Computed values

According to BLYP, Bi2Ge3O9 (P63/m, no. 176) has a shear modulus (isotropic average) of 25.8 GPa, an aggregate Young's modulus of 60.6 GPa, an effective isotropic Poisson ratio of 0.173, an elastic stiffness constant C11 of 75.2 GPa, an elastic stiffness constant C12 of 6.7 GPa and an elastic stiffness constant C13 of 15.8 GPa.
According to rev-vdW-DF2, α-Ca has a shear modulus (isotropic average) of 7.37 GPa, an aggregate Young's modulus of 19.4 GPa, an effective isotropic Poisson ratio of 0.313, an elastic stiffness constant C11 of 22.3 GPa, an elastic stiffness constant C12 of 14.7 GPa and an elastic stiffness constant C13 of 14.7 GPa. As measured, Ca (Fm-3m) has a shear modulus of 7.4 GPa (fcc), a Young's modulus of 21 GPa (fcc), a Poisson's ratio of 0.3 (polycrystal, 298 K), a C11 of 22.8 GPa (single crystal) and a C12 of 18 GPa.
At the optB86b-vdW level, kosmochlor (NaCrSi2O6) shows a shear modulus (isotropic average) of 72.6 GPa, an aggregate Young's modulus of 182 GPa, an effective isotropic Poisson ratio of 0.252, an elastic stiffness constant C11 of 224 GPa, an elastic stiffness constant C12 of 89.3 GPa and an elastic stiffness constant C13 of 58.4 GPa.
At the r2SCANh level, rhodochrosite (MnCO3) shows a shear modulus (isotropic average) of 48.6 GPa, an aggregate Young's modulus of 128 GPa, an effective isotropic Poisson ratio of 0.314, an elastic stiffness constant C11 of 224 GPa, an elastic stiffness constant C12 of 95.6 GPa and an elastic stiffness constant C13 of 77.4 GPa. Experimentally, it has a C11 of 224 GPa (Brillouin scattering), a C12 of 93 GPa (Brillouin scattering) and a C13 of 76 GPa (Brillouin scattering).
At the SCAN level, Mn2Al3Si3O11(OH)3 (P21/m) shows a shear modulus (isotropic average) of 84.0 GPa, an aggregate Young's modulus of 212 GPa, an effective isotropic Poisson ratio of 0.259, an elastic stiffness constant C11 of 233 GPa, an elastic stiffness constant C12 of 95.7 GPa and an elastic stiffness constant C13 of 88.0 GPa.
At the LDA level, C14 TiCr2 (P63/mmc) shows a shear modulus (isotropic average) of 73.4 GPa, an aggregate Young's modulus of 199 GPa, an effective isotropic Poisson ratio of 0.355, an elastic stiffness constant C11 of 351 GPa, an elastic stiffness constant C12 of 166 GPa and an elastic stiffness constant C13 of 174 GPa.
According to r2SCAN+rVV10, MnB4 (P21/c, no. 14) has a shear modulus (isotropic average) of 265 GPa, an aggregate Young's modulus of 606 GPa, an effective isotropic Poisson ratio of 0.143, an elastic stiffness constant C11 of 560 GPa, an elastic stiffness constant C12 of 84.0 GPa and an elastic stiffness constant C13 of 111 GPa.
According to HSE06, Zr2SnC MAX phase (P63/mmc) has a shear modulus (isotropic average) of 89.7 GPa, an aggregate Young's modulus of 221 GPa, an effective isotropic Poisson ratio of 0.233, an elastic stiffness constant C11 of 248 GPa, an elastic stiffness constant C12 of 68.0 GPa and an elastic stiffness constant C13 of 90.8 GPa. In experiments on Zr2SnC (P63/mmc), the Young's modulus is 178 GPa (211 MAX phase).